First-principles data

Within GFN1-xTB (tight binding), ordered Si0.5Sn0.5 [P-3m1] is found to have a bulk modulus of 56 GPa.
Bi2Co2LaO7 [Cmc21] was studied in PBE+U, where its largest spin moment on one atom equals 2.440 μB.
Within MACE-MPA-0 (machine-learned potential), Al2GaInSe6 [R3] (remark: without LO-TO splitting) is found to have a top optical phonon of 254 cm⁻¹.
Within HSEsol, PbFCl-type BaFI (-0.75% [110] uniaxial strain) is found to have a calculated band gap of 5.01 eV.
GeSSe [P3m1] was studied in PET-MAD-S 1.6+D3(BJ) (machine-learned potential), where its shear modulus (Hill average) equals 19.50 GPa, its Young's modulus (Hill average) equals 50.19 GPa, its elastic constant C11 equals 128.9 GPa, its elastic constant C12 equals 55.03 GPa, its elastic constant C13 equals 12.65 GPa and its elastic constant C33 equals 32.26 GPa.
Al2InN5Sc2 [I4/mmm] (-2% [001] uniaxial strain) was studied in MACE-MPA-0+D3(BJ) (machine-learned potential), where its volume equals 10.5 Å³ per atom.
Within PBE, Al2PbTe4 [I422] is found to have a mean electron mass of 0.16 electron masses.
Within PBEsol, α2-AlTi3 (under biaxial strain of -0.75% in the (0001) plane) is found to have a lowest optical phonon at the zone centre (negative if imaginary) of 145.0 cm⁻¹.
Within PBE, Ga3AlN4 [P3m1] (+2% uniaxial strain along [0001]) is found to have a lowest optical phonon at the zone centre (negative if imaginary) of 107.2 cm⁻¹, a mean electronic relative permittivity of 5.630 and a long-wavelength refractive index (mean over directions) of 2.373.
Al2RuTiW [I4mm] (+1% [100] uniaxial strain) was studied in PBEsol (remark: doubtful), where its energy relative to the unstrained cell equals 0.332 meV/atom.
CdSnO2 [Cmc21] was studied in rVV10, where its volume equals 15.9 Å³ per atom.
Within GFN1-xTB (tight binding), Ge3Si5Sn4 [Cm] (under biaxial strain of +2% in the (100) plane) is found to have a volume of 27.3 Å³ per atom.
Within WC, Ge2O8PbSi [Cmmm] (remark: doubtful: it includes the strain energy of another functional's geometry) is found to have an energy of formation of -1.67 eV per atom.
Within PET-OMat-S (machine-learned potential), rock-salt SeSn is found to have a longitudinal speed of sound in a polycrystal of 3.595 km/s, a transverse speed of sound in a polycrystal of 1.952 km/s and an elastic Debye temperature of 214.1 K. Experimentally, SeSn (Pnma) has a transverse speed of sound of 1250 m/s (ultrasonic pulse echo) and a Debye temperature of 189 K (polycrystal, calorimetric, T^3 term of the low-temperature heat capacity). Experimentally, SeSn (α, Pnma) has a longitudinal speed of sound of 2717 m/s.
O4Rh2Zn [Fd-3m] was studied in PBE, where its mean electron mass equals 0.51 electron masses.
Within LDA, As2Ga3P [Imm2] is found to have a calculated smallest direct gap of 0.825 eV.